Simulation summary

We ran r²SCAN on triclinic yttrium chromium fluoride Y11CrF36 (P1) (remark: the magnetic order is undecided) and found that its maximum local magnetic moment is 2.39 Bohr magnetons, its spontaneous magnetization is 0.06 T and its ferromagnetic stabilization energy relative to the lowest competing magnetic order is 0.0 meV per magnetic atom.
When Ba3FeN3 (P63/m) is calculated with r²SCAN, the maximum local magnetic moment is 1.56 Bohr magnetons, the spontaneous magnetization is 0.00 T and the ferromagnetic stabilization energy relative to the lowest competing magnetic order is -53 meV per magnetic atom.
When cubic Zr6Ru7Al16 intermetallic (Fm-3m) is calculated with r²SCAN, the maximum local magnetic moment is 0.20 Bohr magnetons, the spontaneous magnetization is 0.00 T, the Fermi-level spin polarization magnitude is 0.00 % and the ferromagnetic stabilization energy relative to the lowest competing magnetic order is -5 meV per magnetic atom.
When orthorhombic lanthanum cobalt germanide LaCoGe2 (Cmcm) is calculated with r²SCAN, the maximum local magnetic moment is 1.04 Bohr magnetons, the spontaneous magnetization is 0.00 T, the Fermi-level spin polarization magnitude is 0.00 % and the ferromagnetic stabilization energy relative to the lowest competing magnetic order is -33 meV per magnetic atom.
When Ba3Fe3Ge2TaO14 (P321) is calculated with HSE06 (remark: the magnetic order is undecided), the maximum local magnetic moment is 3.84 Bohr magnetons, the spontaneous magnetization is 0.17 T and the ferromagnetic stabilization energy relative to the lowest competing magnetic order is -16 meV per magnetic atom.
We ran r²SCAN on orthorhombic hafnium vanadium arsenide HfVAs (Pnma) (remark: the magnetic order is undecided) and found that its maximum local magnetic moment is 0.70 Bohr magnetons, its spontaneous magnetization is 0.00 T, its Fermi-level spin polarization magnitude is 0.00 % and its ferromagnetic stabilization energy relative to the lowest competing magnetic order is -2 meV per magnetic atom.
When tetragonal Sr5Si2P (I4/mcm) is calculated with r²SCAN (remark: the magnetic order is undecided), the maximum local magnetic moment is 0.05 Bohr magnetons, the spontaneous magnetization is 0.05 T and the Fermi-level spin polarization magnitude is 22 %.
When rhombohedral La2Mn6Rh7RuO24 (R-3) is calculated with HSE06 (remark: the magnetic order is undecided), the maximum local magnetic moment is 3.33 Bohr magnetons, the spontaneous magnetization is 0.03 T and the ferromagnetic stabilization energy relative to the lowest competing magnetic order is -14 meV per magnetic atom.
We ran r²SCAN on rhombohedral plutonium aluminum germanide Pu2Al3Ge (R-3m) and found that its maximum local magnetic moment is 5.17 Bohr magnetons, its spontaneous magnetization is 0.00 T, its Fermi-level spin polarization magnitude is 0.00 % and its ferromagnetic stabilization energy relative to the lowest competing magnetic order is -32 meV per magnetic atom.
When hexagonal cerium bromide CeBr2 (P6_3/mmc) is calculated with r²SCAN+rVV10 (remark: the magnetic order is undecided), the maximum local magnetic moment is 1.39 Bohr magnetons, the spontaneous magnetization is 0.24 T and the ferromagnetic stabilization energy relative to the lowest competing magnetic order is 0.0 meV per magnetic atom.
When orthorhombic La2MgCo2 intermetallic (Cmmm) is calculated with GGA-PBEsol, the maximum local magnetic moment is 0.90 Bohr magnetons, the spontaneous magnetization is 0.00 T, the Fermi-level spin polarization magnitude is 0.00 % and the ferromagnetic stabilization energy relative to the lowest competing magnetic order is -6 meV per magnetic atom.
We ran r²SCAN+rVV10 on triclinic indium tungsten selenide In7WSe20 (P1) and found that its maximum local magnetic moment is 1.47 Bohr magnetons, its spontaneous magnetization is 0.00 T and its ferromagnetic stabilization energy relative to the lowest competing magnetic order is -21 meV per magnetic atom.
Measurements on Mn3Ga (P63/mmc) find an ordered moment of 2.4 μB (D0_19, for Mn). Measurements on Mn3Ga (D0_19, P63/mmc) find a saturation magnetisation of 0.0591 T (300 K, sputtered film on Ru (0001)). We ran r²SCAN on D019 Mn3Ga and found that its maximum local magnetic moment is 3.76 Bohr magnetons, its spontaneous magnetization is 0.77 T, its Fermi-level spin polarization magnitude is 5 % and its ferromagnetic stabilization energy relative to the lowest competing magnetic order is -94 meV per magnetic atom.
When triclinic Ca12Fe4Al4Zr7GeSi4O48 (P1) is calculated with r²SCAN+U, the maximum local magnetic moment is 3.78 Bohr magnetons, the spontaneous magnetization is 0.00 T and the ferromagnetic stabilization energy relative to the lowest competing magnetic order is -10 meV per magnetic atom.
When orthorhombic Gd3Zn11 intermetallic (Immm) is calculated with r²SCAN, the maximum local magnetic moment is 7.25 Bohr magnetons, the spontaneous magnetization is 1.07 T, the Fermi-level spin polarization magnitude is 11 % and the ferromagnetic stabilization energy relative to the lowest competing magnetic order is 6 meV per magnetic atom.
When monoclinic iron cobalt phosphide Fe15CoP64 (C2) is calculated with r²SCAN (remark: the magnetic order is undecided), the maximum local magnetic moment is 0.42 Bohr magnetons, the spontaneous magnetization is 0.00 T and the ferromagnetic stabilization energy relative to the lowest competing magnetic order is -1 meV per magnetic atom.
When orthorhombic ZnMnGeO4 (Pnma) is calculated with r²SCAN+U, the maximum local magnetic moment is 4.24 Bohr magnetons, the spontaneous magnetization is 0.00 T and the ferromagnetic stabilization energy relative to the lowest competing magnetic order is -15 meV per magnetic atom.
When Ti2V4O9 (P-3c1) is calculated with r²SCAN+rVV10, the maximum local magnetic moment is 1.65 Bohr magnetons, the spontaneous magnetization is 0.00 T and the ferromagnetic stabilization energy relative to the lowest competing magnetic order is -117 meV per magnetic atom.
We ran r²SCAN0 on CuMg7Sc16O32 (P-43m) (remark: the magnetic order is undecided) and found that its maximum local magnetic moment is 0.85 Bohr magnetons and its spontaneous magnetization is 0.02 T.
When rhombohedral iron germanide Fe7Ge3 (R-3m) is calculated with GGA-PBEsol, the maximum local magnetic moment is 2.58 Bohr magnetons, the spontaneous magnetization is 0.00 T, the Fermi-level spin polarization magnitude is 0.00 % and the ferromagnetic stabilization energy relative to the lowest competing magnetic order is -5 meV per magnetic atom.
In experiments on UIrGe (Pnma), the ordered moment is 0.36 μB (TiNiSi type, single crystal, for U, neutron diffraction). We ran r²SCAN+rVV10 on orthorhombic uranium iridium germanide UIrGe (Pnma) and found that its maximum local magnetic moment is 1.90 Bohr magnetons, its spontaneous magnetization is 0.00 T, its Fermi-level spin polarization magnitude is 0.00 % and its ferromagnetic stabilization energy relative to the lowest competing magnetic order is -48 meV per magnetic atom.
We ran r²SCAN+U on monoclinic lead nickel aluminum oxide PbNi7Al16O32 (Cm) and found that its maximum local magnetic moment is 1.68 Bohr magnetons, its spontaneous magnetization is 0.04 T and its ferromagnetic stabilization energy relative to the lowest competing magnetic order is -2 meV per magnetic atom.
When monoclinic tin tungsten oxide Sn7WO16 (C2) is calculated with r²SCANh (remark: the magnetic order is undecided), the maximum local magnetic moment is 0.83 Bohr magnetons and the spontaneous magnetization is 0.00 T.
When monoclinic strontium copper zinc oxide Sr7Cu8ZnO16 (Cm) is calculated with r²SCAN+U, the maximum local magnetic moment is 0.55 Bohr magnetons and the spontaneous magnetization is 0.00 T.
We ran r²SCAN on tetragonal nickel silicide Ni8Si (I4/mmm) and found that its maximum local magnetic moment is 0.58 Bohr magnetons, its spontaneous magnetization is 0.48 T, its Fermi-level spin polarization magnitude is 46 % and its ferromagnetic stabilization energy relative to the lowest competing magnetic order is 25 meV per magnetic atom.
We ran r²SCAN on Ti47WIn16 (Cm) and found that its maximum local magnetic moment is 1.24 Bohr magnetons, its spontaneous magnetization is 0.02 T and its Fermi-level spin polarization magnitude is 3 %.
We ran r²SCAN+rVV10 on monoclinic manganese platinum selenide MnPt2Se6 (C2/m) and found that its maximum local magnetic moment is 3.27 Bohr magnetons, its spontaneous magnetization is 0.00 T and its ferromagnetic stabilization energy relative to the lowest competing magnetic order is -3 meV per magnetic atom.
When triclinic barium palladium hafnium oxide BaPdHf7O16 (P1) is calculated with r²SCAN0 (remark: the magnetic order is undecided), the maximum local magnetic moment is 1.36 Bohr magnetons, the spontaneous magnetization is 0.07 T and the ferromagnetic stabilization energy relative to the lowest competing magnetic order is 0.0 meV per magnetic atom.
We ran r²SCAN+U on monoclinic SrLaMnSbO6 (Pc) and found that its maximum local magnetic moment is 4.21 Bohr magnetons, its spontaneous magnetization is 0.00 T and its ferromagnetic stabilization energy relative to the lowest competing magnetic order is -14 meV per magnetic atom.
When rhombohedral SrIr intermetallic (R-3m) is calculated with r²SCAN+rVV10, the maximum local magnetic moment is 0.59 Bohr magnetons, the spontaneous magnetization is 0.00 T, the Fermi-level spin polarization magnitude is 0.00 % and the ferromagnetic stabilization energy relative to the lowest competing magnetic order is -5 meV per magnetic atom.
In the lab, MnCoGe (Pnma) shows a saturation moment per atom of 1.29 μB (polycrystal, 2 K, magnetometry to 7 T). In the lab, MnCoGe (hexagonal Ni2In-type, P63/mmc) shows an ordered moment of 2.4 μB (for Mn, NMR). We ran r²SCAN on hexagonal manganese cobalt germanide MnCoGe (P6_3mc) (remark: the magnetic order is undecided) and found that its maximum local magnetic moment is 3.55 Bohr magnetons, its spontaneous magnetization is 0.00 T, its Fermi-level spin polarization magnitude is 0.00 % and its ferromagnetic stabilization energy relative to the lowest competing magnetic order is -2 meV per magnetic atom.
We ran r²SCAN on triclinic strontium magnesium iridium oxide Sr24MgIr7O48 (P-1) (remark: the magnetic order is undecided) and found that its maximum local magnetic moment is 1.15 Bohr magnetons, its spontaneous magnetization is 0.01 T and its ferromagnetic stabilization energy relative to the lowest competing magnetic order is -8 meV per magnetic atom.